Ir3Ru3MoW (Amm2) by r²SCAN -> lattice constant a 4.362 Å, lattice constant b 5.479 Å, lattice constant c 9.495 Å, density 16.97 g/cm³, mean distance to the nearest neighbour 2.688 Å
MoTa2N3 (R32), -1% uniaxial strain along [0001] by r²SCAN -> lattice constant a 5.071 Å, lattice constant c 8.481 Å, density 13.19 g/cm³, mean distance to the nearest neighbour 2.195 Å, shortest distance from N to its first shell of neighbours 2.191 Å, longest distance from N to its first shell of neighbours 2.213 Å
BrCl (Cm) by rVV10 -> lattice constant a 8.433 Å, lattice constant c 5.950 Å, density 3.052 g/cm³, mean distance to the nearest neighbour 2.288 Å, mean distance from Br to its nearest neighbour 2.288 Å
CdSnAsSb (R3m), +4.5% uniaxial strain along [0001] by r²SCAN -> lattice constant a 4.448 Å, lattice constant c 22.89 Å, density 5.435 g/cm³, mean distance to the nearest neighbour 2.678 Å, shortest distance from As to its first shell of neighbours 2.601 Å, longest distance from As to its first shell of neighbours 2.623 Å
α-PbO (P4/nmm), -1.5% uniaxial strain along [001] by r2SCAN+rVV10 -> lattice constant a 4.000 Å, density 9.430 g/cm³, mean distance to the nearest neighbour 2.323 Å, shortest distance from O to its first shell of neighbours 2.323 Å, longest distance from O to its first shell of neighbours 2.323 Å, mean transverse strain 0.209 % [measured: unstrained PbO (P4/nmm): a = 3.963, c = 5.009 Å (182 K, diffraction); unstrained PbO (red, tetragonal (litharge), P4/nmm): density 9.35 g/cm³ (303 K, X-ray)]
AlGa2NP2 (Imm2), -2% biaxial strain in the (001) plane by r²SCAN -> lattice constant a 3.541 Å, lattice constant b 3.598 Å, lattice constant c 15.40 Å, density 4.104 g/cm³, mean distance to the nearest neighbour 2.148 Å, shortest distance from N to its first shell of neighbours 1.979 Å
VRuCo2 (P4/mmm) by r²SCAN -> lattice constant a 3.562 Å, lattice constant c 3.632 Å, density 9.724 g/cm³, mean distance to the nearest neighbour 2.519 Å
CsRbAgSb (P21/m) by r²SCAN -> lattice constant a 6.711 Å, lattice constant b 6.650 Å, lattice constant c 7.518 Å, density 4.631 g/cm³, mean distance to the nearest neighbour 3.251 Å, β of the conventional cell 106.7 °
ScGeSe3 (Cmc21), +1% biaxial strain in the (010) plane by r2SCAN+rVV10 -> lattice constant a 3.816 Å, lattice constant b 18.76 Å, lattice constant c 6.766 Å, density 4.861 g/cm³, mean distance to the nearest neighbour 2.571 Å, shortest distance from Se to its first shell of neighbours 2.483 Å
CsGeO6I (P312) by HSE06 -> lattice constant a 5.034 Å, lattice constant c 6.899 Å, density 4.698 g/cm³, mean distance to the nearest neighbour 2.016 Å
SnPbBa2Se3S (Pm), -1% uniaxial strain along [001] by PBEsol -> lattice constant a 7.679 Å, lattice constant b 4.419 Å, lattice constant c 7.647 Å, density 5.907 g/cm³, mean distance to the nearest neighbour 3.018 Å, longest distance from Se to its first shell of neighbours 3.260 Å
CdCu2SiS3Se (Cm) by r²SCAN -> lattice constant a 7.821 Å, lattice constant b 7.806 Å, lattice constant c 6.473 Å, density 4.627 g/cm³, mean distance to the nearest neighbour 2.253 Å, β of the conventional cell 126.5 °
SnAg5 (C2) by r²SCAN -> lattice constant a 8.908 Å, lattice constant b 5.104 Å, lattice constant c 5.683 Å, density 9.984 g/cm³, mean distance to the nearest neighbour 2.931 Å, β of the conventional cell 122.1 °
CN (Pnnm), +2.4% biaxial strain in the (010) plane by r²SCAN -> lattice constant a 4.032 Å, lattice constant b 5.228 Å, lattice constant c 2.423 Å, density 3.383 g/cm³, mean distance to the nearest neighbour 1.453 Å, shortest distance from N to its first shell of neighbours 1.453 Å [measured: CN (Pnnm): a = 3.935 Å (single crystal, synchrotron single-crystal XRD, on the paper's own axes)]
ScGe (P21/m) by r²SCAN -> lattice constant a 4.008 Å, lattice constant b 3.771 Å, lattice constant c 5.427 Å, density 5.122 g/cm³, mean distance to the nearest neighbour 2.688 Å, mean distance from Ge to its 9 nearest neighbours 2.804 Å
BaCN2 (R-3m), +0.5% biaxial strain in the (0001) plane by HSE06 -> lattice constant a 4.319 Å, lattice constant c 15.26 Å, density 3.584 g/cm³, mean distance to the nearest neighbour 1.627 Å, shortest distance from C to its first shell of neighbours 1.230 Å, longest distance from C to its first shell of neighbours 1.230 Å [measured: unstrained BaCN2 (orthorhombic, Pn21a or Pnma): density 3.11 g/cm³ (single crystal, X-ray density, X-ray diffraction)]
Ag4Mg2Sr (I4/mmm) by r²SCAN -> lattice constant a 7.235 Å, lattice constant c 5.692 Å, density 6.328 g/cm³, mean distance to the nearest neighbour 2.859 Å
PdMn2V3 (P4/mmm) by PBEsol -> lattice constant a 2.782 Å, lattice constant c 9.524 Å, density 8.315 g/cm³, mean distance to the nearest neighbour 2.483 Å, mean distance from Pd to its 8 nearest neighbours 2.731 Å
wurtzite CdS, +1.5% biaxial strain in the (0001) plane by r²SCAN -> lattice constant a 4.230 Å, lattice constant c 6.675 Å, density 4.639 g/cm³, mean distance to the nearest neighbour 2.562 Å, shortest distance from Cd to its first shell of neighbours 2.562 Å, longest distance from Cd to its first shell of neighbours 2.562 Å [measured: unstrained CdS (greenockite, hexagonal, P63mc): density 4.82 g/cm³; unstrained CdS (hexagonal, P63mc): a = 4.136, c = 6.714 Å (300 K)]
Li2KRbSe2 (P4mm), +1.5% biaxial strain in the (110) plane by r²SCAN -> lattice constant a 4.574 Å, lattice constant c 7.514 Å, density 3.131 g/cm³, mean distance to the nearest neighbour 2.909 Å, shortest distance from Rb to its first shell of neighbours 3.426 Å, longest distance from Rb to its first shell of neighbours 3.521 Å
GaBr2I (P63/mmc), -0.5% biaxial strain in the (11-20) plane by r²SCAN -> lattice constant a 4.678 Å, lattice constant c 17.16 Å, density 3.609 g/cm³, mean distance to the nearest neighbour 2.826 Å, shortest distance from Ga to its first shell of neighbours 3.129 Å, longest distance from Ga to its first shell of neighbours 3.133 Å
AlGaO3 (R3m), at 1 GPa by rev-vdW-DF2 -> lattice constant a 3.103 Å, lattice constant c 17.83 Å, density 4.848 g/cm³, mean distance to the nearest neighbour 1.908 Å, shortest distance from Al to its first shell of neighbours 1.985 Å, longest distance from Al to its first shell of neighbours 2.046 Å
4H-Ag, -1.2% uniaxial strain along [11-20] by r²SCAN -> lattice constant a 2.913 Å, lattice constant c 9.470 Å, density 10.39 g/cm³, mean distance to the nearest neighbour 2.875 Å, shortest distance from Ag to its first shell of neighbours 2.875 Å, longest distance from Ag to its first shell of neighbours 2.913 Å [measured: unstrained Ag (P63/mmc): a = 2.886, c = 10 Å (diffraction); unstrained Ag (cubic, Fm-3m): density 10.49 g/cm³]
Au2SrP (I-4m2) by r²SCAN -> lattice constant a 4.379 Å, lattice constant c 9.612 Å, density 9.235 g/cm³, mean distance to the nearest neighbour 2.616 Å